{"compound": "trigonal Ti₃Ru₄Ni₂Al₃", "space_group": "P-3m1, #164", "system": "P-3m1 ordered phase, 67% dissimilar pairs", "method": "r2SCAN meta-GGA", "volume [Å³ per atom]": 13}
{"compound": "ZrO2", "space_group": "P3121", "method": "rigid-ion Morse (force field)", "volume [Å³ per atom]": 28, "observed": "ZrO2 (P21/c): volume = 11.70 Å³/atom (diffraction)"}
{"compound": "tetragonal CdPbTe₂", "space_group": "P4/mmm, #123", "method": "WC", "volume [Å³ per atom]": 30}
{"compound": "monoclinic Sr₂GaSiN", "space_group": "P2₁/m, #11", "method": "SOGGA11", "volume [Å³ per atom]": 25}